Computed values

Formula & Symmetry & System & Method & Enthalpy of formation [eV/atom] & experiment \\
\hline
Y4Cu7Be2Si7 & P4mm & - & DFT-PBE & -0.53 & - \\
NaAgTe & Pnma & - & DFT-r2SCAN & -0.66 & - \\
Sr$_{2}$AlH$_{4}$(BH$_{4}$)$_{2}$Cl & C222$_{1}$ & - & DFT-r2SCAN & -0.53 & - \\
CsSnI3 & R-3m & - & r2SCAN+rVV10 & -1.04 & - \\
LiCa$_{2}$AlSn$_{2}$ & P2$_{1}$/m & no spin & DFT-PBE & -0.53 & - \\
LiBaBr$_{2}$Cl & Cmcm & - & DFT-r2SCAN & -2.32 & - \\
Mn$_{4}$Sb$_{3}$Te & P$\bar{6}$m2 & - & DFT-r2SCAN & -0.28 & - \\
Be$_{3}$P$_{4}$O$_{13}$ & P1 & - & DFT-r2SCAN & -2.55 & - \\
AgSbSe2 & P-3m1 & - & HSEsol & -0.19 & AgSbSe2 (Fm-3m): formation enthalpy -91 kJ/mol (298 K, EMF) \\
TlNiCl3 & P63/mmc & - & r2SCAN+U+rVV10 & -1.10 & - \\
MnPdSi & P$\bar{6}$2m & - & DFT-PBE & -0.42 & - \\
Al$_{3}$CrO$_{6}$ & C2/m & - & r2SCAN+U & -3.02 & - \\
Rb2CaMgBi2 & Pccm & - & r2SCAN+rVV10 & -0.74 & - \\
GeNBr & Pca2$_{1}$ & - & DFT-r2SCAN & -0.39 & - \\
rock-salt VH & Fm$\bar{3}$m & - & DFT-PBE & -0.16 & - \\
RbNa$_{2}$AuO$_{2}$ & Pnnm & - & r2SCANh & -1.18 & - \\
UPt$_{3}$Be$_{2}$ & P6/mmm & - & DFT-PBE & -0.67 & - \\
TlInS$_{2}$ & R$\bar{3}$m & - & DFT-PBE & -0.53 & - \\
SrAlSi & P$\bar{6}$m2 & - & DFT-PBE & -0.40 & - \\
CaIr4Ga4 & Imm2 & - & DFT-r2SCAN & -0.40 & - \\
Na$_{10}$Ba$_{2}$O$_{7}$ & Cm & - & DFT-r2SCAN & -1.60 & - \\
BaNi$_{5}$P$_{3}$ & Cmcm & - & DFT-r2SCAN & -0.72 & - \\
Mn$_{4}$Fe$_{5}$Co & P4/nmm & - & DFT-r2SCAN & -0.01 & - \\
α-SnS & - & - & rev-vdW-DF2 & -0.54 & formation enthalpy -110 kJ/mol (298 K, thermochemical tables) \\
Ca$_{2}$FeF$_{6}$ & P$\bar{3}$m1 & - & DFT-r2SCAN & -3.57 & - \\
CuBr2 & P21/c & - & r2SCAN+D4 & -0.39 & CuBr2 (C2/m): formation enthalpy -139 kJ/mol (298 K) \\
Mn2MoO5 & I41/amd & - & r2SCAN+U & -1.95 & - \\
Li$_{2}$RhGa & F$\bar{4}$3m & - & DFT-r2SCAN & -0.49 & - \\
PtCu$_{2}$Te & I$\bar{4}$ & - & DFT-r2SCAN & 0.03 & - \\
Rb$_{2}$AgTmCl$_{6}$ & Fm$\bar{3}$m & - & r2SCAN+rVV10 & -2.17 & - \\
HfNi2Be2 & I4/mmm & - & DFT-r2SCAN & -0.28 & - \\
TaOF3 & I-4 & - & r2SCAN+rVV10 & -3.39 & - \\